DFT results

At the r2SCAN+rVV10 level, C7H10O6 in P2_1, monoclinic shows a K/μ of 2.43, a compressional wave velocity of 3.81 km s⁻¹, a shear wave velocity of 1.97 km s⁻¹, a Debye sound velocity vD of 2.20 km s⁻¹, a Debye temperature θD of 325 K and a minimum lattice thermal conductivity of 1.1 W m⁻¹ K⁻¹.
According to DFT-HSE06, YTi(PO4)2 in C2 has a max. abs. magnetic moment per Ti atom (within atomic spheres) of 0.69 μ_B.
At the DFT-r2SCAN level, Gd3GaO6 in Cmc21 shows a K/μ of 2.33, a compressional wave velocity of 5.46 km s⁻¹, a shear wave velocity of 2.85 km s⁻¹, a Debye sound velocity vD of 3.19 km s⁻¹, a Debye temperature θD of 396 K and a minimum lattice thermal conductivity of 1.1 W m⁻¹ K⁻¹.
According to DFT-r2SCAN, Bi3ScCr2O12 in C2/c, monoclinic has a conduction-band effective mass of 2.60 m_0.
According to DFT-r2SCAN, SrMnFeP2 in I-4m2, tetragonal has a Mn atomic magnetic moment μ(Mn) of 3.35 μ_B, a Fe atomic magnetic moment μ(Fe) of -2.51 μ_B and a P atomic magnetic moment μ(P) of -0.04 μ_B.
According to DFT-r2SCAN, BaSn3 in P6_3/mmc, hexagonal has a mean atomic volume of 32.3 A^3/atom. In the lab, it shows a volume of 30.93 Å³/atom (120 K, diffraction).
According to DFT-r2SCAN, La4NiIr2 in C2/m, monoclinic has a width of the hyperbolic region of 0.00 eV and a mean imaginary dielectric constant ε₂ due to interband transitions at wavelengths of 800 to 2500 nm of 30.
At the DFT-r2SCAN level, La2IrZn16 in R3m, rhombohedral shows an imaginary part of the dielectric constant due to interband transitions at 0.5 eV of 120, an imaginary part of the dielectric constant due to interband transitions at 0.75 eV of 71, an imaginary part of the dielectric constant due to interband transitions at 1 eV of 54, an imaginary part of the dielectric constant due to interband transitions at 1.25 eV of 39, an imaginary part of the dielectric constant due to interband transitions at 1.5 eV of 31 and an imaginary part of the dielectric constant due to interband transitions at 2 eV of 24.
At the r2SCAN+U level, Ba2Fe2Ti4O13 in C2/m, monoclinic shows a stiffness coefficient c44 of 81.4 GPa, a stiffness coefficient c55 of 53.4 GPa, a stiffness coefficient c66 of 82.5 GPa, a stiffness coefficient c15 of 1.8 GPa, a stiffness coefficient c25 of 6.8 GPa and a stiffness coefficient c35 of 10.2 GPa.
According to DFT-r2SCAN, La2Rh3AgSn4 in P-4m2, tetragonal has a resistivity–mean free path product along the worst axis of 27.8 ×10⁻¹⁶ Ω m².
According to DFT-r2SCAN, La5Pd2O12 in C2/m, monoclinic has a theoretical band gap of 0.00 eV.
According to DFT-HSE06, benzene I (C6H6) has a theoretical band gap of 5.37 eV. In the lab, C6H6 (Pbca) shows a band gap of 8.0 eV (upper end of the quoted range of measured gaps).
According to DFT-r2SCAN, Cs2RbPuF6 in Fm-3m has an energy offset ΔE to the next same-spin valence band of 0.20 eV.
At the DFT-r2SCAN level, Ag2Ga3 in P-3m1, trigonal (remark: elastically unstable) shows a mass density of 7.53 g cm⁻³.
At the DFT-r2SCAN level, FeCo in Imma, orthorhombic shows an unscreened free-carrier plasma energy ħω_p of 7.26 eV, a minimum unscreened plasma energy over polarizations of 7.15 eV, a lowest-energy plasmon of 8.82 eV, a −ε′/ε″ (633 nm) of 0.04, an opaque-surface solar absorptance α_sol of 36 % and a fraction of daylight transmitted by a 10-nm-thick film of 27 %.
According to DFT-r2SCAN, Cu3OF5 in P-1, triclinic has a heat of formation of -1.54 eV atom⁻¹.